Calculated properties

LiBC (P63/mmc, hexagonal) / r²SCAN / volume 8 Å³ per atom
LiHf2H6 (Immm) / r²SCAN / volume 8 Å³ per atom
Hf2GaSb3 (P-4m2) / rev-vdW-DF2 / volume 22 Å³ per atom
keutschite (AgCu2AsS4) / r²SCAN / volume 19 Å³ per atom
CuZn2GaS4 (I-42m, tetragonal) / r²SCAN / volume 19 Å³ per atom [experimental value: volume = 19.03 Å³/atom (299 K, diffraction)]
Mn3Ga (Fm-3m, cubic) / r²SCAN / volume 15 Å³ per atom
sodalite-type Ca4Al6O12S (I-43m, cubic) / r²SCAN / volume 16 Å³ per atom
Pd6Au5Ge (Immm) / r²SCAN / volume 16 Å³ per atom
FeSbTe (P21/c, monoclinic), non-spin-polarized / r²SCAN / volume 20 Å³ per atom
Cd3In2S6 (R3, rhombohedral) / r2SCAN+rVV10 / volume 26 Å³ per atom
Ba2(BO3)Br (P-3m1) / r²SCAN / volume 21 Å³ per atom
cubic Sr2MgWO6 / r²SCAN / volume 12 Å³ per atom
VTe (Pmmn, orthorhombic), non-spin-polarized / r2SCAN+rVV10 / volume 23 Å³ per atom [experimental value: VTe (P63/mmc): volume = 20.61 Å³/atom (diffraction)]
Ca2PbSnTe4 (I-4m2, tetragonal) / HSE / volume 33 Å³ per atom
Ba5P4 (Cmce, orthorhombic) / r²SCAN / volume 33 Å³ per atom [experimental value: Ba5P4 (Pnma): volume = 32.10 Å³/atom (diffraction)]
MgZn4Te5 (P3m1, trigonal) / r2SCAN+rVV10 / volume 29 Å³ per atom